Calculated properties

[LAK] CsSnI3 in P4/mbm: electron effective mass m* = 0.13 m0
[SevenNet-0 (machine-learned potential)] rhombohedral SnSiC2 in No. 160: single-crystal elastic constant C44 = 80.05 GPa
[Stillinger-Weber (force field)] HgZnSTe in P3m1: polycrystalline shear modulus in the Voigt-Reuss-Hill approximation = 23.79 GPa, VRH Young's modulus = 63.58 GPa, single-crystal elastic constant C11 = 98.48 GPa, single-crystal elastic constant C12 = 50.90 GPa, single-crystal elastic constant C13 = 45.21 GPa, single-crystal elastic constant C33 = 102.0 GPa
[HSEsol] rhombohedral ScGaN2 in No. 160: theoretical band gap = 3.04 eV
[WC] cubic LaFeO3 in Pm-3m: near-Fermi-level density of states (DOS, window half-width ≈ 0.2 eV) = 0.491 states/eV per atom, spin polarization near EF = -58.23 %, max. atomic spin moment ms = 2.514 μ_B [experiment: LaFeO3 (orthorhombic perovskite, Pnma): ordered moment 4.6 μB (for Fe)]
[SevenNet-l3i5+D3(BJ) (machine-learned potential)] rhombohedral IGZO in No. 160 (remark: without LO-TO splitting): highest optical phonon frequency at Γ = 617 cm⁻¹
[GGA-PBE] K2NiF4-type Sr2ZrO4, at p = 4 GPa: theoretical band gap = 3.26 eV
[GGA-PBE] orthorhombic ScZrCo2In in No. 65, at p = 5 GPa: mean atomic volume = 16.5 A^3/atom
[MACE-MPA-0 (machine-learned potential)] BP in P-6m2, started as P-6m2 (remark: doubtful: it includes the strain energy of another functional's geometry): relative energy vs. the wurtzite polymorph = 400.1 meV/atom
[PBE+D3] rhombohedral HAsSe3 in No. 148: mean atomic volume = 18.3 A^3/atom
[PET-OMat-S (machine-learned potential)] orthorhombic Fe3CoPt4Ag4 in No. 25: polycrystalline shear modulus in the Voigt-Reuss-Hill approximation = 54.86 GPa, VRH Young's modulus = 145.7 GPa, Hill-averaged Poisson ratio = 0.328, polycrystalline longitudinal elastic wave velocity vl = 4.043 km s⁻¹, isotropic aggregate VS = 2.045 km s⁻¹, elastic-constant Debye temperature TD = 275.7 K
[r²SCAN+D3(BJ)] tetragonal Cs2SnCdCl6 in No. 123 (remark: doubtful: it includes the strain energy of another functional's geometry): formation energy = -1.75 eV per atom
[r2SCAN meta-GGA] RuCo2NiSi8 in C2/m, -1% biaxial strain in the (100) plane: distance from Co to its farthest first-shell neighbor = 2.320 Å, lattice strain perpendicular to the (100) planes = 0.961 %
[GGA-PBEsol] cubic TaCoW2 in No. 216, +1% (001) biaxial strain (remark: not the ground state): mean atomic volume = 15.1 A^3/atom
[GGA-PBE] monoclinic Pb2LaNbO6 in No. 12: ρ = 7.770 g/cm³, average nearest-neighbor distance = 2.145 Å, lattice constant a = 10.14 Å, b lattice parameter = 5.974 Å, lattice parameter c = 6.277 Å, angle β between the conventional lattice vectors a and c = 123.4 degrees
[HSE06@PBE] monoclinic BaCaMg4P4 in No. 10: theoretical band gap = 1.97 eV
[GGA-PBEsol] rhombohedral In2GaAlO6 in No. 146, -3% (0001) biaxial strain: lattice strain perpendicular to the (0001) planes = 2.569 %
[PET-OMat-S (machine-learned potential)] trigonal GaAl2As2Sb in No. 156: formation energy = -0.29 eV per atom
[PET-MAD-S 1.6 (machine-learned potential)] rhombohedral In2Ga2AlAs5 in No. 160 (remark: without LO-TO splitting): highest optical phonon frequency at Γ = 370 cm⁻¹
[r2SCAN meta-GGA] hexagonal hafnium(III) nitride in No. 194 (remark: doubtful): average vF = 7.008 10⁵ m/s
[SevenNet-l3i5 (machine-learned potential)] rhombohedral Zn2Sn2C3 in No. 160: mean atomic volume = 14.6 A^3/atom
[HSE06@PBE] monoclinic WMoS2Se2 in No. 6, -1% (001) biaxial strain: theoretical minimum vertical band gap = 1.562 eV [experiment: WMoS2Se2 (alloy, P63/mmc): optical gap 1.74 eV (nanostructure, UV-Vis absorbance)]
[rev-vdW-DF2] A15 Ta3Ge in Pm-3n: near-Fermi-level density of states (DOS, window half-width ≈ 0.2 eV) = 1.103 states/eV per atom
[DFT-LDA] orthorhombic HfSi2O6 in No. 21: theoretical band gap = 4.71 eV